At the DFT (r2SCAN) level, cubic Cr₄AlAuS₈ in #216 shows an atomic volume of 18.2 Å^3/atom.

At the DFT (r2SCAN) level, La3AlSn in C2/m shows an atomic volume of 33.0 Å^3/atom.

According to r2SCAN+rVV10, monoclinic C₁₅H₁₄N₂O₄ in #15 has an atomic volume of 9.1 Å^3/atom.

According to DFT (r2SCAN), monoclinic SnCo₂La₆ in #12 has an atomic volume of 29.0 Å^3/atom.

At the DFT (r2SCAN) level, HfSbAs in P4/nmm shows an atomic volume of 21.2 Å^3/atom.

According to DFT (r2SCAN), orthorhombic MgPb₂O₅ in #63 has an atomic volume of 14.6 Å^3/atom.

At the DFT (r2SCAN) level, Ba2Ti6O11N2 in Cm shows an atomic volume of 12.8 Å^3/atom.

According to DFT (r2SCAN), Ag6PdF8 in P-31m has an atomic volume of 14.5 Å^3/atom.

At the DFT (r2SCAN) level, orthorhombic CoZrSc in #36 shows an atomic volume of 19.3 Å^3/atom.

According to r2SCAN+rVV10, Li2AgBiBr6 in C2 has an atomic volume of 27.0 Å^3/atom.

According to r2SCAN+U, orthorhombic Ce₂Br₅F₂ in #65 has an atomic volume of 33.5 Å^3/atom.

According to DFT (r2SCAN), hexagonal SnSmLi in #186 has an atomic volume of 24.4 Å^3/atom.

At the DFT (r2SCAN) level, monoclinic In₃Ni₂Ca₃ in #12 shows an atomic volume of 23.7 Å^3/atom.

At the DFT (r2SCAN) level, tetragonal Zr₃Te in #86 shows an atomic volume of 22.9 Å^3/atom.

According to DFT (r2SCAN), orthorhombic ruthenium monosilicide in #71 has an atomic volume of 13.3 Å^3/atom.

At the DFT (r2SCAN) level, orthorhombic IrSbS in #61 shows an atomic volume of 19.0 Å^3/atom. Experiment gives IrSbS (Pca21) a volume of 18.23 Å³/atom (diffraction).

At the r2SCAN+rVV10 level, C14H8O2 in P21/c shows an atomic volume of 9.1 Å^3/atom. In the lab, it shows a volume of 9.81 Å³/atom (197 K, diffraction).

According to r2SCAN+rVV10, rhombohedral SnCa₂Br₆ in #166 has an atomic volume of 32.7 Å^3/atom.

According to DFT (r2SCAN), monoclinic copper(II) pyrovanadate in #15 has an atomic volume of 12.1 Å^3/atom. In the lab, it shows a volume of 13.30 Å³/atom (diffraction).

According to DFT (r2SCAN), monoclinic Ga₂CoY₈ in #12 has an atomic volume of 26.7 Å^3/atom.

At the DFT (r2SCAN) level, Zr2O in P42/mnm shows an atomic volume of 16.0 Å^3/atom.

According to r2SCAN+rVV10, Cs5P2Br2 in Cmce has an atomic volume of 40.4 Å^3/atom.

At the DFT (r2SCAN) level, hexagonal AuY₃C₂ in #194 shows an atomic volume of 19.4 Å^3/atom.

At the r2SCAN+rVV10 level, orthorhombic Sn₂BiTe₃ in #71 shows an atomic volume of 32.0 Å^3/atom.